We ran PBE on ordered Ge₀.₅Si₀.₅S₂ in I-4 (+3.6% strain applied along the [110] axis) and found that its lattice parameter c is 8.730 angstrom, its mass density is 2.551 g/cm3, its mean distance to the closest neighbouring atom is 2.168 angstrom, its minimum distance from S to its nearest neighbors is 2.149 angstrom, its distance from sulfur to the furthest atom in its first coordination sphere is 2.264 angstrom and its avg. transverse strain ε_T is -0.780 %.

We ran LDA on HfN₅Nb₂Zr₂ in I4mm and found that its near-Fermi-level density of states (DOS, window half-width ≈ 0.2 eV) is 0.345 states/eV per atom.

We ran PW91 on dimanganese phosphide (Mn₂P) in P-62m and found that its near-Fermi-level density of states (DOS, window half-width ≈ 0.2 eV) is 0.904 states/eV per atom, its spin polarization near the Fermi level is 56.20 % and its maximum local spin moment is 2.937 μ_B. Experiment gives Mn2P (P-62m) an ordered moment of 0.84 μB (powder, for Mn, neutron diffraction).

We ran PBEsol on Cd₉Lu₂Sc in P-3m1 and found that its near-Fermi-level density of states (DOS, window half-width ≈ 0.4 eV) is 0.720 states/eV per atom.

When cinnabar-type cadmium telluride in P3₂21 is calculated with PBE, the volume per atom is 32 A^3/atom. Measurements on CdTe (F-43m) find a volume of 34.01 Å³/atom (diffraction).

When In₂S₂Se in Cc (-4.5% (001) biaxial strain, out-of-plane dimension fixed) is calculated with PET-MAD-S 1.6 (machine-learned potential), the ΔE vs. the undeformed cell is 60.96 meV atom⁻¹ and the direction-averaged in-plane stress σ_ip (positive for tension) is -10.29 GPa.

We ran PET-OMat-S (machine-learned potential) on MgZnSn2O6 in R3 (+1% biaxial strain in the (0001) plane) and found that its ΔE vs. the undeformed cell is 2.341 meV atom⁻¹ and its direction-averaged in-plane stress σ_ip (positive for tension) is 3.165 GPa.

We ran PBEsol+D3 on ordered Cd₀.₅Hg₀.₅S₀.₅Te₀.₅ in R3m (+2.25% shear deformation between [1-100] and [0001]) and found that its ΔE vs. the undeformed cell is 0.339 meV atom⁻¹ and its τ_shear is 0.174 GPa.